Computed values

formula  space group  system  method  cell volume per atom [Å^3/atom]  experiment
intermetallic TiRu2Ga  P4/mmm, tetragonal  -  PET-OMat-S (machine-learned potential)  14.2  -
intermetallic ZrCu  P4/nmm, tetragonal  -  r2SCAN  17.3  -
GaBP2  P3m1, trigonal  (0001) in-plane biaxial strain of +1%  PBE  16.4  -
α-Zr  -  under uniaxial strain of -1.2% in the [11-20] direction  PW91  23.2  unstrained Zr (P63/mmc): volume 23.28 Å³/atom (diffraction)
AlCu  P63/mmc  -  MACE-MPA-0 (machine-learned potential)  13.5  AlCu (C2/m): volume 14.03 Å³/atom (diffraction)
tetragonal BaMoO4  -  under 12 GPa  PBEsol  14.2  BaMoO4 (I41/a) at ambient pressure: volume 16.67 Å³/atom (298 K, diffraction)
cubic SrF2  Fm-3m  +1.5% biaxial strain in the (110) plane  PET-OMAD-S (machine-learned potential)  16.2  unstrained SrF2 (Fm-3m): volume 16.26 Å³/atom (diffraction)
CaHgZnTe3  P3m1  -  PBEsol  34.6  -
Mg2Si  Fm-3m  +1.6% uniaxial strain along [111]  WC  21.4  unstrained Mg2Si (Fm-3m): volume 21.34 Å³/atom (diffraction)
chalcopyrite ZnSnAs2  I-42d, tetragonal  -  PBE  26.2  volume 25.04 Å³/atom (diffraction)
intermetallic RuIr  P-3m1, trigonal  -  PBEsol  13.7  -
aluminum nitride AlN  -  under 6 GPa  PBEsol  10.2  AlN (P63mc) at ambient pressure: volume 10.43 Å³/atom (diffraction)
stishovite (SiO2)  -  under 2 GPa  LDA  7.7  SiO2 (P42/mnm) at ambient pressure: volume 7.79 Å³/atom (diffraction)
cubic perovskite KMgH3  -  under uniaxial strain of -1.5% in the [111] direction  PBE+D3(BJ)  12.2  unstrained KMgH3 (Pm-3m): volume 13.04 Å³/atom (diffraction)
wurtzite BP  -  under 3 GPa  vdW-DF-cx  11.7  BP (F-43m) at ambient pressure: volume 11.68 Å³/atom (diffraction)
ThCr2Si2-type BaRu2As2  I4/mmm  -  r2SCAN  21.5  -